Relaxed structures from a DFT study of Na on Mo's site in MoTe2 (P63/mmc)

They can include metastable forms and reference structures, such as a clean host or a free molecule. Learned potentials proposed many of the starting structures, and made any amorphous part.

A periodic cell (Mo17NaTe36, charge -3, net moment 2 μB), relaxed in r2SCAN+rVV10:
54
Lattice="10.6266 0 0 5.3133 9.2029 0 0 0 14.1809" pbc="T T T"
Te 1.897 0.934 1.665
Te 5.335 1 1.669
Te 8.768 0.972 1.7
Te 10.613 4.257 1.661
Te 8.888 7.183 1.706
Te 12.39 7.199 1.678
Te 3.477 4.051 1.833
Te 7.102 4.079 1.78
Te 5.311 7.172 1.776
Mo 3.661 1.899 3.545
Mo 6.983 1.991 3.54
Na 10.68 2.09 3.54
Mo 5.318 5.116 3.542
Mo 8.847 5.236 3.543
Mo 12.33 5.285 3.54
Mo 7.174 8.113 3.541
Mo 14.088 8.12 3.544
Mo 10.658 8.206 3.542
Te 3.475 4.054 5.253
Te 7.102 4.077 5.302
Te 5.313 7.172 5.311
Te 1.897 0.936 5.413
Te 5.343 0.997 5.415
Te 8.77 0.971 5.385
Te 10.611 4.254 5.426
Te 8.889 7.182 5.378
Te 12.389 7.193 5.405
Te 3.542 2.046 8.83
Te 7.084 2.044 8.832
Te 10.627 2.046 8.844
Te 5.309 5.112 8.836
Te 8.851 5.113 8.827
Te 12.397 5.111 8.825
Te 7.081 8.177 8.828
Te 10.623 8.182 8.848
Te 14.168 8.183 8.825
Mo 1.787 1.015 10.631
Mo 5.314 1.038 10.636
Mo 8.847 1.018 10.632
Mo 3.537 4.088 10.632
Mo 7.091 4.089 10.632
Mo 10.627 4.111 10.633
Mo 5.314 7.166 10.631
Mo 8.843 7.153 10.631
Mo 12.411 7.153 10.629
Te 3.539 2.044 12.439
Te 7.087 2.042 12.438
Te 10.627 2.045 12.421
Te 5.311 5.11 12.427
Te 8.85 5.112 12.435
Te 12.4 5.112 12.434
Te 7.082 8.177 12.436
Te 10.626 8.175 12.417
Te 14.168 8.18 12.432

A periodic cell (Mo17NaTe36, charge -1, net moment 2 μB), relaxed in r2SCAN+rVV10:
54
Lattice="10.6266 0 0 5.3133 9.2029 0 0 0 14.1809" pbc="T T T"
Te 1.924 0.85 1.666
Te 5.345 0.995 1.673
Te 10.553 4.319 1.657
Te 8.902 7.186 1.651
Te 12.387 7.205 1.684
Te 8.843 1.015 1.768
Te 3.452 4.042 1.832
Te 7.081 4.085 1.762
Te 5.307 7.152 1.76
Mo 3.64 1.887 3.541
Mo 6.996 2.019 3.544
Na 10.839 2.184 3.539
Mo 5.314 5.11 3.543
Mo 8.758 5.289 3.543
Mo 12.305 5.276 3.542
Mo 7.189 8.01 3.539
Mo 14.111 8.121 3.541
Mo 10.646 8.2 3.542
Te 8.844 1.017 5.315
Te 3.453 4.039 5.254
Te 7.081 4.086 5.324
Te 5.308 7.154 5.324
Te 1.922 0.848 5.411
Te 5.342 0.993 5.41
Te 10.554 4.316 5.429
Te 8.902 7.185 5.431
Te 12.389 7.204 5.4
Te 3.539 2.043 8.836
Te 7.083 2.043 8.839
Te 10.627 2.046 8.837
Te 5.302 5.107 8.833
Te 8.843 5.11 8.839
Te 12.395 5.111 8.833
Te 7.075 8.172 8.84
Te 10.622 8.18 8.848
Te 14.168 8.183 8.835
Mo 1.776 1.019 10.633
Mo 5.313 1.03 10.634
Mo 8.859 1.026 10.632
Mo 3.538 4.088 10.632
Mo 7.077 4.091 10.633
Mo 10.625 4.099 10.632
Mo 5.309 7.153 10.632
Mo 8.848 7.155 10.632
Mo 12.404 7.156 10.631
Te 3.538 2.042 12.432
Te 7.086 2.042 12.429
Te 10.627 2.046 12.427
Te 5.302 5.106 12.432
Te 8.843 5.109 12.424
Te 12.395 5.111 12.429
Te 7.076 8.171 12.425
Te 10.625 8.175 12.417
Te 14.167 8.18 12.425

A periodic cell (Mo17NaTe36, charge -1, net moment 4 μB), relaxed in r2SCAN+rVV10 with forces of up to 0.17 eV/Å left:
54
Lattice="10.6266 0 0 5.3133 9.2029 0 0 0 14.1809" pbc="T T T"
Te 1.884 0.918 1.655
Te 5.325 0.996 1.673
Te 8.786 0.977 1.732
Te 10.595 4.269 1.655
Te 8.884 7.184 1.713
Te 12.385 7.195 1.68
Te 3.488 4.065 1.81
Te 7.098 4.09 1.768
Te 5.312 7.164 1.767
Mo 3.626 1.926 3.541
Mo 6.99 1.999 3.537
Na 10.744 2.13 3.546
Mo 5.319 5.117 3.542
Mo 8.862 5.218 3.543
Mo 12.334 5.248 3.544
Mo 7.169 8.129 3.541
Mo 14.088 8.115 3.546
Mo 10.66 8.207 3.542
Te 3.492 4.062 5.274
Te 7.094 4.085 5.313
Te 5.318 7.165 5.32
Te 1.901 0.909 5.422
Te 5.338 0.994 5.408
Te 8.783 0.978 5.351
Te 10.595 4.256 5.443
Te 8.888 7.177 5.371
Te 12.381 7.187 5.406
Te 3.539 2.045 8.838
Te 7.083 2.045 8.84
Te 10.626 2.045 8.833
Te 5.307 5.109 8.829
Te 8.847 5.111 8.836
Te 12.397 5.111 8.833
Te 7.079 8.175 8.837
Te 10.623 8.179 8.848
Te 14.17 8.181 8.837
Mo 1.773 1.022 10.632
Mo 5.314 1.029 10.633
Mo 8.86 1.026 10.632
Mo 3.545 4.092 10.631
Mo 7.08 4.094 10.632
Mo 10.626 4.096 10.63
Mo 5.313 7.153 10.632
Mo 8.849 7.156 10.632
Mo 12.404 7.157 10.631
Te 3.539 2.045 12.429
Te 7.086 2.044 12.427
Te 10.626 2.045 12.429
Te 5.308 5.108 12.434
Te 8.849 5.111 12.426
Te 12.397 5.11 12.425
Te 7.079 8.175 12.426
Te 10.623 8.177 12.416
Te 14.169 8.18 12.424

A periodic cell (Mo17NaTe36, charge +1), relaxed in r2SCAN+rVV10 with forces of up to 0.14 eV/Å left:
54
Lattice="10.6266 0 0 5.3133 9.2029 0 0 0 14.1809" pbc="T T T"
Te 8.933 7.208 1.583
Te 1.954 0.741 1.706
Te 5.373 1.003 1.702
Te 10.472 4.405 1.702
Te 5.299 7.123 1.747
Te 12.401 7.221 1.706
Te 8.897 1.043 1.761
Te 3.43 4.03 1.831
Te 7.05 4.095 1.75
Mo 3.613 1.871 3.545
Na 10.906 2.22 3.531
Mo 5.29 5.098 3.549
Mo 12.276 5.261 3.547
Mo 7.191 7.913 3.544
Mo 14.157 8.142 3.543
Mo 10.638 8.192 3.546
Mo 7.049 2.052 3.553
Mo 8.677 5.341 3.55
Te 8.904 1.05 5.323
Te 3.429 4.027 5.263
Te 7.051 4.095 5.35
Te 5.3 7.126 5.346
Te 1.951 0.743 5.37
Te 5.368 0.998 5.391
Te 10.476 4.386 5.393
Te 12.404 7.217 5.387
Te 8.933 7.204 5.51
Te 3.534 2.037 8.833
Te 7.082 2.046 8.837
Te 10.623 2.042 8.833
Te 5.298 5.103 8.833
Te 8.842 5.11 8.838
Te 12.389 5.108 8.833
Te 7.075 8.172 8.84
Te 10.629 8.183 8.844
Te 14.167 8.178 8.836
Mo 1.769 1.021 10.629
Mo 5.315 1.033 10.627
Mo 8.861 1.027 10.629
Mo 3.537 4.088 10.628
Mo 7.075 4.093 10.629
Mo 10.622 4.093 10.627
Mo 5.31 7.151 10.627
Mo 8.854 7.16 10.628
Mo 12.405 7.155 10.63
Te 3.535 2.037 12.423
Te 7.081 2.044 12.422
Te 10.624 2.044 12.425
Te 5.298 5.104 12.424
Te 8.843 5.11 12.417
Te 12.388 5.108 12.424
Te 7.075 8.171 12.418
Te 10.629 8.181 12.412
Te 14.168 8.176 12.421

A periodic cell (Mo17NaTe36, charge +1, net moment 2 μB), relaxed in r2SCAN+rVV10:
54
Lattice="10.6266 0 0 5.3133 9.2029 0 0 0 14.1809" pbc="T T T"
Te 8.945 7.213 1.566
Te 1.963 0.761 1.705
Te 5.354 0.988 1.655
Te 10.491 4.395 1.695
Te 12.379 7.21 1.665
Te 8.876 1.032 1.824
Te 3.44 4.034 1.835
Te 7.061 4.087 1.757
Te 5.3 7.138 1.755
Mo 3.659 1.87 3.545
Mo 6.973 2.027 3.547
Na 10.94 2.241 3.531
Mo 5.307 5.108 3.545
Mo 12.297 5.297 3.548
Mo 8.683 5.363 3.544
Mo 7.216 7.907 3.542
Mo 14.103 8.094 3.542
Mo 10.635 8.194 3.543
Te 8.881 1.039 5.262
Te 3.441 4.034 5.257
Te 7.064 4.087 5.331
Te 5.299 7.14 5.33
Te 1.955 0.761 5.371
Te 5.352 0.984 5.432
Te 10.493 4.385 5.386
Te 12.385 7.217 5.422
Te 8.948 7.211 5.523
Te 3.534 2.042 8.838
Te 7.084 2.045 8.841
Te 10.623 2.044 8.828
Te 5.298 5.104 8.829
Te 8.838 5.108 8.849
Te 12.39 5.109 8.836
Te 7.069 8.171 8.847
Te 14.17 8.182 8.835
Te 10.626 8.183 8.854
Mo 1.764 1.024 10.632
Mo 5.315 1.032 10.634
Mo 8.863 1.028 10.631
Mo 3.539 4.089 10.63
Mo 7.068 4.092 10.632
Mo 10.623 4.087 10.63
Mo 5.305 7.145 10.631
Mo 8.851 7.158 10.632
Mo 12.406 7.157 10.629
Te 3.534 2.04 12.425
Te 7.087 2.044 12.427
Te 10.624 2.043 12.433
Te 5.298 5.103 12.434
Te 8.841 5.105 12.415
Te 12.393 5.107 12.423
Te 7.071 8.169 12.415
Te 10.629 8.177 12.411
Te 14.168 8.179 12.423

A periodic cell (Mo17NaTe36, charge +3), relaxed in r2SCAN+rVV10:
54
Lattice="10.6266 0 0 5.3133 9.2029 0 0 0 14.1809" pbc="T T T"
Te 8.96 7.218 1.561
Te 1.969 0.741 1.712
Te 5.359 0.994 1.659
Te 10.486 4.416 1.715
Te 5.302 7.129 1.747
Te 12.384 7.208 1.662
Te 8.869 1.019 1.849
Te 3.433 4.029 1.837
Te 7.058 4.09 1.753
Mo 3.646 1.859 3.547
Na 10.937 2.24 3.538
Mo 5.31 5.11 3.55
Mo 7.212 7.898 3.546
Mo 14.12 8.073 3.545
Mo 10.657 8.204 3.548
Mo 6.973 2.052 3.557
Mo 12.289 5.301 3.553
Mo 8.676 5.367 3.552
Te 8.869 1.033 5.247
Te 3.434 4.029 5.262
Te 5.299 7.131 5.348
Te 1.964 0.745 5.372
Te 5.346 0.992 5.438
Te 7.056 4.094 5.351
Te 10.486 4.408 5.389
Te 12.388 7.217 5.437
Te 8.957 7.22 5.531
Te 3.534 2.046 8.835
Te 7.084 2.047 8.836
Te 10.617 2.042 8.82
Te 5.295 5.104 8.821
Te 8.835 5.11 8.849
Te 12.389 5.112 8.834
Te 7.067 8.171 8.846
Te 14.171 8.184 8.829
Te 10.627 8.186 8.852
Mo 1.759 1.03 10.626
Mo 5.321 1.034 10.626
Mo 8.86 1.025 10.624
Mo 3.539 4.09 10.624
Mo 7.066 4.094 10.626
Mo 10.626 4.079 10.621
Mo 5.307 7.141 10.623
Mo 8.853 7.159 10.626
Mo 12.409 7.162 10.624
Te 3.536 2.038 12.417
Te 7.09 2.043 12.421
Te 10.62 2.039 12.428
Te 5.298 5.1 12.429
Te 8.841 5.103 12.408
Te 12.393 5.104 12.416
Te 7.071 8.165 12.406
Te 10.631 8.177 12.404
Te 14.171 8.177 12.416

A periodic cell (Mo17NaTe36, charge -2, net moment 3 μB), relaxed in r2SCAN+rVV10:
54
Lattice="10.6266 0 0 5.3133 9.2029 0 0 0 14.1809" pbc="T T T"
Te 1.906 0.914 1.671
Te 5.346 0.992 1.655
Te 8.79 0.976 1.747
Te 10.593 4.276 1.655
Te 8.891 7.188 1.705
Te 12.378 7.197 1.666
Te 3.47 4.052 1.829
Te 7.096 4.08 1.78
Te 5.314 7.158 1.768
Mo 3.664 1.901 3.539
Mo 6.978 2.001 3.548
Na 10.745 2.146 3.538
Mo 5.312 5.11 3.542
Mo 8.837 5.239 3.543
Mo 12.331 5.286 3.543
Mo 7.169 8.1 3.542
Mo 14.093 8.107 3.536
Mo 10.661 8.21 3.542
Te 8.785 0.983 5.334
Te 3.471 4.049 5.254
Te 7.095 4.085 5.31
Te 5.31 7.16 5.314
Te 1.897 0.911 5.407
Te 5.331 0.987 5.431
Te 10.6 4.276 5.433
Te 8.893 7.183 5.379
Te 12.386 7.202 5.414
Te 3.54 2.045 8.835
Te 7.083 2.044 8.835
Te 10.626 2.046 8.839
Te 5.307 5.109 8.832
Te 8.848 5.111 8.833
Te 12.396 5.11 8.831
Te 7.079 8.174 8.834
Te 10.622 8.18 8.847
Te 14.169 8.182 8.833
Mo 1.779 1.018 10.632
Mo 5.314 1.033 10.635
Mo 8.855 1.023 10.632
Mo 3.54 4.089 10.632
Mo 7.083 4.091 10.632
Mo 10.625 4.103 10.633
Mo 5.313 7.158 10.632
Mo 8.846 7.153 10.632
Mo 12.407 7.154 10.63
Te 3.539 2.043 12.434
Te 7.087 2.043 12.431
Te 10.626 2.045 12.425
Te 5.308 5.108 12.432
Te 8.846 5.111 12.431
Te 12.398 5.11 12.43
Te 7.08 8.174 12.43
Te 10.624 8.175 12.418
Te 14.168 8.179 12.428

A periodic cell (Mo17NaTe36, net moment 1 μB), relaxed in r2SCAN+rVV10:
54
Lattice="10.6266 0 0 5.3133 9.2029 0 0 0 14.1809" pbc="T T T"
Te 8.923 7.204 1.59
Te 1.935 0.777 1.691
Te 5.36 0.993 1.678
Te 10.49 4.363 1.682
Te 12.388 7.213 1.688
Te 8.909 1.053 1.783
Te 3.435 4.032 1.828
Te 7.061 4.085 1.758
Te 5.299 7.14 1.757
Mo 3.637 1.876 3.541
Mo 7.014 2.025 3.545
Na 10.934 2.236 3.539
Mo 5.295 5.102 3.543
Mo 8.698 5.337 3.541
Mo 12.292 5.275 3.544
Mo 7.202 7.935 3.542
Mo 14.121 8.133 3.539
Mo 10.633 8.192 3.542
Te 8.909 1.057 5.302
Te 3.436 4.03 5.258
Te 7.062 4.087 5.327
Te 5.298 7.141 5.326
Te 1.936 0.773 5.388
Te 5.356 0.989 5.406
Te 10.493 4.356 5.403
Te 12.393 7.216 5.397
Te 8.928 7.194 5.494
Te 3.536 2.04 8.836
Te 7.083 2.044 8.84
Te 10.626 2.045 8.832
Te 5.298 5.104 8.832
Te 8.84 5.108 8.845
Te 12.391 5.109 8.836
Te 7.073 8.17 8.844
Te 14.167 8.181 8.837
Te 10.625 8.181 8.85
Mo 1.769 1.02 10.631
Mo 5.313 1.03 10.633
Mo 8.862 1.027 10.632
Mo 3.536 4.087 10.632
Mo 7.071 4.091 10.633
Mo 10.623 4.092 10.632
Mo 5.306 7.148 10.632
Mo 8.85 7.157 10.632
Mo 12.403 7.156 10.631
Te 3.535 2.04 12.429
Te 7.085 2.043 12.427
Te 10.626 2.044 12.43
Te 5.298 5.104 12.432
Te 8.841 5.108 12.419
Te 12.391 5.109 12.428
Te 7.073 8.17 12.419
Te 10.627 8.177 12.415
Te 14.167 8.18 12.424

A periodic cell (Mo17NaTe36, net moment 3 μB), relaxed in r2SCAN+rVV10 with forces of up to 0.10 eV/Å left:
54
Lattice="10.6266 0 0 5.3133 9.2029 0 0 0 14.1809" pbc="T T T"
Te 8.921 7.197 1.624
Te 1.941 0.843 1.689
Te 5.34 0.991 1.657
Te 10.554 4.338 1.686
Te 12.378 7.201 1.664
Te 8.802 0.989 1.785
Te 3.469 4.052 1.832
Te 7.083 4.087 1.758
Te 5.31 7.156 1.755
Mo 3.654 1.891 3.541
Mo 6.963 2.025 3.543
Na 10.827 2.171 3.541
Mo 5.332 5.122 3.542
Mo 8.745 5.317 3.545
Mo 12.317 5.287 3.544
Mo 7.204 7.985 3.539
Mo 14.1 8.086 3.542
Mo 10.643 8.197 3.542
Te 8.802 0.992 5.297
Te 3.47 4.05 5.253
Te 7.083 4.086 5.328
Te 5.311 7.156 5.329
Te 1.942 0.84 5.391
Te 5.338 0.988 5.427
Te 10.556 4.335 5.401
Te 12.38 7.202 5.42
Te 8.92 7.197 5.461
Te 3.538 2.044 8.838
Te 7.084 2.045 8.84
Te 10.625 2.044 8.832
Te 5.303 5.106 8.831
Te 8.842 5.109 8.845
Te 12.395 5.11 8.836
Te 7.074 8.173 8.844
Te 14.169 8.182 8.836
Te 10.624 8.182 8.85
Mo 1.771 1.024 10.633
Mo 5.314 1.032 10.634
Mo 8.861 1.027 10.632
Mo 3.541 4.091 10.632
Mo 7.074 4.092 10.634
Mo 10.626 4.092 10.63
Mo 5.308 7.149 10.631
Mo 8.851 7.158 10.632
Mo 12.405 7.157 10.63
Te 3.537 2.043 12.428
Te 7.087 2.044 12.428
Te 10.625 2.045 12.43
Te 5.303 5.106 12.434
Te 8.845 5.108 12.419
Te 12.396 5.11 12.425
Te 7.074 8.171 12.42
Te 10.627 8.177 12.415
Te 14.168 8.18 12.424

A periodic cell (Mo17NaTe36, charge +2, net moment 1 μB), relaxed in r2SCAN+rVV10:
54
Lattice="10.6266 0 0 5.3133 9.2029 0 0 0 14.1809" pbc="T T T"
Te 8.948 7.213 1.558
Te 1.96 0.742 1.705
Te 5.368 1.001 1.685
Te 10.478 4.404 1.707
Te 5.297 7.126 1.745
Te 12.396 7.213 1.687
Te 8.892 1.037 1.787
Te 3.427 4.028 1.825
Te 7.051 4.09 1.75
Mo 3.624 1.869 3.542
Na 10.921 2.227 3.537
Mo 5.295 5.101 3.544
Mo 12.281 5.275 3.547
Mo 8.672 5.357 3.547
Mo 7.203 7.901 3.542
Mo 14.14 8.12 3.538
Mo 10.642 8.195 3.545
Mo 7.023 2.049 3.55
Te 8.892 1.044 5.298
Te 3.429 4.028 5.263
Te 7.051 4.092 5.344
Te 5.296 7.128 5.338
Te 1.958 0.744 5.372
Te 5.36 0.999 5.404
Te 10.479 4.396 5.387
Te 12.4 7.218 5.402
Te 8.946 7.213 5.528
Te 3.534 2.041 8.837
Te 7.084 2.046 8.839
Te 10.622 2.043 8.828
Te 5.296 5.104 8.831
Te 8.838 5.109 8.849
Te 12.389 5.111 8.837
Te 7.07 8.172 8.848
Te 14.169 8.182 8.835
Te 10.628 8.184 8.853
Mo 1.764 1.025 10.631
Mo 5.317 1.034 10.631
Mo 8.862 1.027 10.63
Mo 3.537 4.088 10.63
Mo 7.069 4.092 10.631
Mo 10.624 4.086 10.628
Mo 5.305 7.146 10.63
Mo 8.853 7.159 10.631
Mo 12.408 7.158 10.63
Te 3.536 2.038 12.423
Te 7.087 2.044 12.425
Te 10.623 2.043 12.431
Te 5.297 5.102 12.429
Te 8.842 5.106 12.413
Te 12.392 5.107 12.423
Te 7.072 8.168 12.413
Te 10.631 8.179 12.411
Te 14.169 8.178 12.422

A periodic cell (Mo17NaTe36, charge -5), relaxed in r2SCAN+rVV10:
54
Lattice="10.6266 0 0 5.3133 9.2029 0 0 0 14.1809" pbc="T T T"
Te 1.891 0.948 1.675
Te 5.347 1.001 1.659
Te 8.768 0.97 1.697
Te 10.627 4.262 1.674
Te 8.896 7.197 1.727
Te 12.405 7.216 1.672
Te 3.484 4.053 1.844
Te 7.125 4.092 1.789
Te 5.334 7.166 1.784
Mo 3.677 1.897 3.546
Mo 6.965 1.996 3.541
Mo 5.327 5.112 3.545
Mo 8.884 5.238 3.544
Mo 12.342 5.303 3.541
Mo 7.17 8.136 3.546
Mo 10.679 8.221 3.545
Na 10.666 2.082 3.551
Mo 14.102 8.09 3.55
Te 3.481 4.057 5.243
Te 7.128 4.089 5.29
Te 5.337 7.161 5.319
Te 1.899 0.948 5.411
Te 5.355 0.998 5.429
Te 8.766 0.964 5.397
Te 10.625 4.254 5.415
Te 8.896 7.197 5.363
Te 12.402 7.205 5.418
Te 3.553 2.055 8.818
Te 7.101 2.051 8.822
Te 5.324 5.121 8.841
Te 8.861 5.124 8.809
Te 12.411 5.116 8.811
Te 7.093 8.175 8.808
Te 14.18 8.189 8.809
Te 10.641 2.058 8.874
Te 10.636 8.189 8.865
Mo 1.832 1 10.631
Mo 8.837 1.011 10.633
Mo 5.325 1.073 10.639
Mo 3.54 4.091 10.635
Mo 7.117 4.093 10.634
Mo 10.635 4.163 10.639
Mo 8.835 7.143 10.634
Mo 12.444 7.14 10.632
Mo 5.329 7.185 10.635
Te 10.642 2.054 12.393
Te 5.326 5.118 12.428
Te 10.639 8.183 12.405
Te 14.18 8.191 12.448
Te 7.103 2.05 12.458
Te 3.55 2.052 12.457
Te 8.853 5.123 12.463
Te 12.415 5.118 12.455
Te 7.099 8.182 12.457

A periodic cell (Mo17NaTe36, charge -4, net moment 1 μB), relaxed in r2SCAN+rVV10:
54
Lattice="10.6266 0 0 5.3133 9.2029 0 0 0 14.1809" pbc="T T T"
Te 1.89 0.937 1.659
Te 5.329 0.996 1.661
Te 8.783 0.981 1.707
Te 10.616 4.255 1.656
Te 8.885 7.184 1.697
Te 12.388 7.203 1.673
Te 3.476 4.052 1.838
Te 7.106 4.079 1.782
Te 5.311 7.171 1.78
Mo 3.663 1.895 3.545
Mo 6.962 1.975 3.537
Na 10.7 2.102 3.54
Mo 5.322 5.114 3.542
Mo 8.857 5.245 3.543
Mo 12.327 5.29 3.539
Mo 7.18 8.109 3.541
Mo 14.068 8.107 3.548
Mo 10.659 8.211 3.542
Te 3.475 4.054 5.246
Te 7.108 4.076 5.295
Te 5.314 7.169 5.311
Te 1.893 0.938 5.421
Te 5.339 0.995 5.422
Te 8.785 0.981 5.376
Te 10.614 4.249 5.429
Te 8.885 7.184 5.387
Te 12.383 7.193 5.413
Te 3.541 2.045 8.828
Te 7.085 2.043 8.831
Te 10.628 2.047 8.846
Te 5.31 5.112 8.83
Te 8.848 5.112 8.823
Te 12.397 5.111 8.823
Te 7.078 8.173 8.822
Te 10.62 8.182 8.848
Te 14.17 8.187 8.82
Mo 1.79 1.008 10.63
Mo 5.313 1.04 10.637
Mo 8.846 1.018 10.632
Mo 3.539 4.089 10.632
Mo 7.089 4.089 10.632
Mo 10.624 4.117 10.634
Mo 8.838 7.149 10.632
Mo 5.314 7.164 10.632
Mo 12.413 7.152 10.627
Te 3.538 2.045 12.441
Te 7.09 2.042 12.444
Te 10.629 2.046 12.419
Te 5.312 5.11 12.434
Te 8.845 5.112 12.44
Te 12.4 5.112 12.436
Te 7.08 8.175 12.441
Te 10.626 8.174 12.417
Te 14.168 8.182 12.434

A periodic cell (Mo17NaTe36, charge +1), relaxed in r2SCAN+rVV10 with forces of up to 0.14 eV/Å left:
54
Lattice="10.6266 0 0 5.3133 9.2029 0 0 0 14.1809" pbc="T T T"
Te 1.973 0.863 1.65
Te 5.284 0.957 1.577
Te 10.598 4.359 1.633
Te 12.329 7.162 1.574
Te 8.888 7.168 1.671
Te 3.477 4.049 1.788
Te 7.08 4.065 1.786
Te 5.291 7.16 1.78
Te 8.642 0.888 1.857
Na 10.754 2.135 3.406
Mo 3.7 1.936 3.537
Mo 12.394 5.307 3.538
Mo 10.653 8.191 3.526
Mo 6.809 1.972 3.551
Mo 5.274 5.091 3.553
Mo 8.808 5.281 3.561
Mo 7.208 8.046 3.552
Mo 13.971 7.965 3.554
Te 8.696 0.926 5.219
Te 1.862 0.896 5.337
Te 3.455 4.034 5.288
Te 7.087 4.06 5.314
Te 10.579 4.241 5.344
Te 5.293 7.171 5.314
Te 8.904 7.184 5.425
Te 5.266 0.945 5.489
Te 12.311 7.154 5.489
Te 3.546 2.039 8.824
Te 7.091 2.035 8.815
Te 10.633 2.035 8.808
Te 5.317 5.1 8.805
Te 8.856 5.098 8.816
Te 12.405 5.097 8.82
Te 7.086 8.168 8.814
Te 10.632 8.174 8.838
Te 14.177 8.17 8.814
Mo 1.774 1.017 10.613
Mo 5.325 1.025 10.615
Mo 8.871 1.018 10.607
Mo 3.56 4.086 10.611
Mo 7.087 4.083 10.608
Mo 10.632 4.078 10.611
Mo 5.323 7.143 10.606
Mo 8.857 7.146 10.606
Mo 12.414 7.148 10.61
Te 3.546 2.039 12.404
Te 7.099 2.036 12.405
Te 10.629 2.033 12.415
Te 5.321 5.103 12.414
Te 8.851 5.101 12.402
Te 12.408 5.098 12.4
Te 7.085 8.161 12.399
Te 10.63 8.165 12.391
Te 14.18 8.172 12.402

A periodic cell (Mo17NaTe36, net moment 1 μB), relaxed in r2SCAN+rVV10:
54
Lattice="10.6266 0 0 5.3133 9.2029 0 0 0 14.1809" pbc="T T T"
Te 1.913 0.796 1.695
Te 5.333 0.972 1.728
Te 8.809 0.965 1.742
Te 10.523 4.308 1.69
Te 8.88 7.155 1.664
Te 12.374 7.168 1.727
Te 3.43 4.005 1.845
Te 7.055 4.054 1.777
Te 5.286 7.101 1.771
Na 10.782 2.133 3.527
Mo 3.585 1.862 3.571
Mo 7.02 2.006 3.573
Mo 5.287 5.068 3.568
Mo 12.278 5.213 3.573
Mo 8.726 5.26 3.566
Mo 7.16 7.959 3.562
Mo 14.124 8.098 3.563
Mo 10.622 8.16 3.568
Te 3.433 4.006 5.294
Te 1.896 0.802 5.418
Te 5.333 0.969 5.41
Te 8.845 0.986 5.356
Te 7.055 4.056 5.361
Te 10.525 4.287 5.432
Te 5.285 7.106 5.359
Te 12.381 7.171 5.406
Te 8.879 7.153 5.472
Te 3.537 2.036 8.853
Te 7.082 2.039 8.854
Te 10.626 2.041 8.854
Te 5.3 5.101 8.852
Te 8.844 5.105 8.859
Te 12.392 5.106 8.852
Te 7.075 8.169 8.86
Te 10.624 8.176 8.861
Te 14.166 8.176 8.854
Mo 5.313 1.025 10.647
Mo 8.858 1.021 10.649
Mo 3.536 4.083 10.648
Mo 7.076 4.085 10.648
Mo 10.624 4.091 10.649
Mo 5.307 7.148 10.647
Mo 8.851 7.152 10.648
Mo 12.402 7.152 10.648
Mo 1.772 1.016 10.651
Te 3.539 2.037 12.446
Te 7.081 2.038 12.443
Te 10.625 2.041 12.446
Te 5.301 5.1 12.445
Te 8.842 5.106 12.438
Te 12.394 5.106 12.444
Te 7.075 8.165 12.439
Te 10.625 8.174 12.435
Te 14.166 8.173 12.442

A periodic cell (Mo17NaTe36, net moment 1 μB), relaxed in r2SCAN+rVV10 with forces of up to 0.11 eV/Å left:
54
Lattice="10.6266 0 0 5.3133 9.2029 0 0 0 14.1809" pbc="T T T"
Te 5.283 0.993 1.585
Te 12.32 7.207 1.581
Te 1.89 0.986 1.712
Te 10.638 4.299 1.688
Te 8.893 7.218 1.706
Te 8.655 0.927 1.823
Te 3.477 4.088 1.79
Te 7.096 4.1 1.791
Te 5.296 7.208 1.786
Mo 3.713 1.986 3.542
Mo 6.82 1.996 3.541
Mo 5.272 5.126 3.541
Mo 8.861 5.278 3.542
Mo 12.417 5.357 3.541
Mo 13.963 8.012 3.542
Mo 7.189 8.146 3.538
Mo 10.668 8.246 3.545
Na 10.651 2.151 3.577
Te 8.632 0.918 5.275
Te 3.478 4.087 5.295
Te 7.097 4.101 5.293
Te 5.299 7.208 5.297
Te 1.913 0.973 5.391
Te 10.643 4.327 5.415
Te 8.888 7.217 5.376
Te 5.284 0.99 5.505
Te 12.324 7.205 5.506
Te 7.074 2.047 8.846
Te 10.613 2.045 8.837
Te 5.302 5.113 8.833
Te 8.836 5.111 8.844
Te 12.39 5.111 8.846
Te 7.067 8.175 8.842
Te 14.162 8.184 8.845
Te 3.53 2.05 8.851
Te 10.61 8.182 8.858
Mo 1.759 1.025 10.637
Mo 5.305 1.033 10.64
Mo 8.85 1.028 10.638
Mo 3.541 4.098 10.638
Mo 7.07 4.096 10.639
Mo 10.616 4.094 10.636
Mo 5.304 7.155 10.637
Mo 8.837 7.156 10.637
Mo 12.395 7.16 10.635
Te 3.527 2.049 12.43
Te 7.077 2.047 12.432
Te 10.613 2.045 12.437
Te 5.302 5.113 12.443
Te 8.838 5.111 12.433
Te 12.39 5.112 12.424
Te 7.068 8.176 12.431
Te 10.612 8.177 12.415
Te 14.16 8.181 12.43
